Calculated properties

Calculations on the lanthanum manganese silicide LaMn2Si2 (I4/mmm) (+4.5% uniaxial strain along [110], other dimensions held) with DFT-PBE yield a density of states within about 0.2 eV of the Fermi level of 0.651 states/eV per atom, a spin polarisation near the Fermi level of -25.48 %, a largest spin moment on one atom of 2.006 μB, an energy relative to the unstrained cell of 22.62 meV/atom and a uniaxial stress, positive in tension of 9.064 GPa. In experiments on unstrained LaMn2Si2 (I4/mmm), the ordered moment is 2.74 μB (for Mn, 4.2 K, neutron powder diffraction).
With DFT-PBEsol, we obtain for intermetallic Pd3Ni5 (P2/m) (+0.75% shear strain between [100] and [010]) a density of states within about 0.2 eV of the Fermi level of 1.601 states/eV per atom, a spin polarisation near the Fermi level of -75.63 %, a largest spin moment on one atom of 0.772 μB, an energy relative to the unstrained cell of 0.226 meV/atom and a shear stress of 0.792 GPa.
With DFT-PBEsol, we obtain for delta′-niobium(III) nitride (P63/mmc) a density of states within about 0.2 eV of the Fermi level of 0.207 states/eV per atom and a mean Fermi velocity of 4.546 10⁵ m/s.
With AM05, we obtain for L12 ZnPt3 (+1% uniaxial strain along [001]) a density of states within about 0.2 eV of the Fermi level of 0.901 states/eV per atom.
With DFT-r2SCAN, we obtain for rock-salt columbium carbide (Fm-3m) (-1.5% biaxial strain in the (111) plane) a density of states within about 0.2 eV of the Fermi level of 0.348 states/eV per atom, a mean Fermi velocity of 8.487 10⁵ m/s, an energy relative to the unstrained cell of 10.14 meV/atom and a mean in-plane stress, positive in tension of -9.444 GPa.
Calculations on B2 ZnCu (-3.6% biaxial strain in the (110) plane, other dimensions held) with revTPSS yield a density of states within about 0.2 eV of the Fermi level of 0.234 states/eV per atom and a mean Fermi velocity of 13.17 10⁵ m/s.
With DFT-PBEsol, we obtain for the chromium molybdenum nitride CrMoN2 (R-3m) (on the lattice of TiMoN2) a density of states within about 0.2 eV of the Fermi level of 0.578 states/eV per atom, a spin polarisation near the Fermi level of 37.74 % and a largest spin moment on one atom of 2.847 μB.
Calculations on intermetallic RuNi6Al (P4/mmm) with DFT-PBE yield a density of states within about 0.2 eV of the Fermi level of 1.081 states/eV per atom, a spin polarisation near the Fermi level of -19.63 % and a largest spin moment on one atom of 1.300 μB.
With optB88-vdW, we obtain for Nb3TaAs2P2 (Pmm2) (+1.2% uniaxial strain along [001]) a density of states within about 0.2 eV of the Fermi level of 0.175 states/eV per atom.
With LAK, we obtain for the scandium bismuth iron oxide ScBiFe2O6 (R3) (no spin) a density of states within about 0.2 eV of the Fermi level of 0.659 states/eV per atom.
Calculations on ordered Zr0.5Ti0.5C (R-3m) with DFT-PBEsol yield a density of states within about 0.2 eV of the Fermi level of 0.154 states/eV per atom, a mean Fermi velocity of 5.479 10⁵ m/s and an energy relative to the C2/m structure of -16.02 meV/atom.
Calculations on intermetallic NbMoCo4 (F-43m) (-1.2% biaxial strain in the (001) plane) with DFT-PBE yield a density of states within about 0.2 eV of the Fermi level of 1.761 states/eV per atom.